Computed values

According to TPSS, a neutral Te-on-Cd antisite (site 2 of 4) in Cd4Hg2S3Te3 [P1] (24-atom cell) has a calculated gap between filled and empty levels of 0.000 eV.
According to r²SCAN+SOC, Se substituting for Sb in InGaAsSb [P2221] (1 in 8) (remark: doubtful: it includes the strain energy of another functional's geometry) has a substitution energy of -0.3 eV.
According to MS-PBEl, MgPd6Ga8 [R-3, #148] (remark: doubtful: it includes the strain energy of another functional's geometry) has a formation energy of -0.6 eV/atom.
According to vdW-DF-cx, P on the Mo site (PMo) in molybdenum trioxide-II [P2_1/m, #11] (25% P doping) has a calculated widest gap near the Fermi level of 2.216 eV and a calculated gap between filled and empty levels of 0.213 eV. In the lab, undoped MoO3 (orthorhombic alpha-MoO3, Pnma) shows a band gap of 3.2 eV.
According to MACE-MPA-0 (machine-learned potential), YMn2Si [R3m, #160] has a lowest optical phonon at the zone centre (negative if imaginary) of 133.2 cm⁻¹.
At the r²SCAN level, the (10-10) surface of V2CrB6 [P6/mmm] (8.9 Å film) shows a density of states within about 0.2 eV of the Fermi level of 0.379 states/eV per atom, a spin polarisation near the Fermi level of -3.46 % and a largest spin moment on one atom of 1.810 μB.
At the HSE03 level, a (110) slab of AgCu3 (t_film ≈ 8 Å, surface ∥ parent {100}_cubic, outermost Ag → Pt) shows a work function of 4.7 eV.
At the GGA-PBEsol level, a neutral Pt vacancy defect (VPt) (5-fold site) in Sr2Pt3AuGe4 [P-4m2, #115] (30 atoms per supercell) shows a density of states within about 0.4 eV of the Fermi level of 0.447 states/eV per atom.
At the SCAN+rVV10 level, W on the Ti site (WTi) in Ti4TaN4 [I4/m, #87] (site fraction 1/16) shows a density of states within about 0.4 eV of the Fermi level of 0.372 states/eV per atom.
According to GGA-PBEsol, Nb4V3MoCr16 [P-43m, #215] has a volume of 13 Å³/atom.
According to GGA-PBEsol, the (100) face of CsTl2NbTe4 [I-42m, #121] (t_film = 8.2 Å) has a calculated smallest direct gap of 1.397 eV.
According to HSE, a (010) film of SiS2 (about 12 Å thick) has a calculated band gap of 3.7 eV.
At the GGA-PBEsol level, Mg2SiGeO6 [Cm, #8] shows a bulk modulus of 81 GPa.
At the HSE level, the (10-10) face of Zr2Ni4InGa [P-3m1, #164] (t_film = 10.8 Å) shows a density of states within about 0.2 eV of the Fermi level of 0.406 states/eV per atom.
According to HSEsol, neutral antisite N on the Br sublattice (NBr) in Ba2CN2BrI [Cm, #8] (28 atoms per supercell) has a calculated widest gap near the Fermi level of 2.748 eV, a calculated gap between filled and empty levels of 2.748 eV, a net spin moment of the cell of 2 μB and a largest spin moment on one atom of 1.811 μB.
At the HSE level, a (010) slab of RbCo3O6 (around 13 Å in thickness, indices relative to the ordered structure's axes) shows a magnetic moment of 0.3 μB/atom.
At the r²SCAN+D3(BJ) level, the (010) face of InBNP [Cm, #8] (t_film = 7.5 Å) shows an ionization potential of 4.8 eV.
At the r²SCAN level, Ba2Pd6SiAs [R-3m, #166] shows a formation energy of -0.7 eV/atom.
According to v2-sregTM, Zn4RuO6 [R-3c, #167] has a magnetic moment of 0.2 μB/atom.
At the r²SCAN level, SrCo2O3 [Cmmm, #65] shows a density of states within about 0.4 eV of the Fermi level of 0.402 states/eV per atom, a spin polarisation near the Fermi level of -52.31 % and a largest spin moment on one atom of 1.157 μB.
At the HSE level, WRh [P-1, #2] shows a calculated band gap of 0.0 eV. In experiments on WRh (phase not stated), the band gap is 0 eV (a metal, no gap).
At the r²SCAN+rVV10 level, La6GeTe5 [C2/m] shows a density of states within about 0.4 eV of the Fermi level of 0.544 states/eV per atom.
According to r²SCAN+rVV10, neutral interstitial Cs (Cs_i) in Cs2Cu3HfF12 [R-3m, #166] (36 atoms per supercell) (remark: not the ground state) has a net spin moment of the cell of 5 μB and a largest spin moment on one atom of 0.714 μB.
At the r²SCAN level, the (010) face of TiV6Mo5 [Cmmm, #65] (t_film = 6.5 Å) shows a mean distance to the nearest neighbour of 2.601 Å, a distance between the film's outermost nuclei of 4.322 Å and a shortest distance between two atoms of 2.583 Å.
At the GGA-PBEsol level, YTaN2 [Pnma, #62] shows a bulk modulus of 237 GPa.
According to HISS, the (110) surface of In5Sn6 [C2/m] (5.4 Å film) has a work function of 4.3 eV.
According to r²SCAN, Al on the Ga site (AlGa) (site 1 of 6) in InGa6P7 [R3m, #160] (site fraction 1/18) has a lattice constant a of 3.898 Å, a lattice constant c of 67.06 Å, a mean distance from the doped site to its 4 nearest neighbours of 2.372 Å and a change in volume per atom of 0.065 %.
According to LDA, Zn on the Tl site (ZnTl) (4-fold site) in Tl4ZrS4 [C2/m, #12] (site fraction 1/12) (remark: doubtful: the k-mesh, or the interpolation on it, may be too coarse) has a net spin moment of the cell of 0.463 μB and a largest spin moment on one atom of 0.094 μB.
At the r²SCAN+rVV10 level, niobium monoxide (NbO) [Pm-3m, #221] shows a density of states within about 0.4 eV of the Fermi level of 0.368 states/eV per atom.
At the HSE12 level, the (11-20) face of ZnHfN2 [P3m1, #156] (t_film = 8.1 Å) shows a calculated smallest direct gap of 3.365 eV.
At the SevenNet-0 (machine-learned potential) level, V3C [Pnma, #62] shows a shear modulus (Hill average) of 58.52 GPa, a Young's modulus (Hill average) of 162.2 GPa, a Poisson's ratio (Hill average) of 0.386, a longitudinal speed of sound in a polycrystal of 7.152 km/s, a transverse speed of sound in a polycrystal of 3.080 km/s and an elastic Debye temperature of 464.6 K.
According to GGA-PBEsol, W on the Mo site (WMo) in Ti4MoC4N [R-3m, #166] (site fraction 1/4) has a substitution energy of 0.0 eV.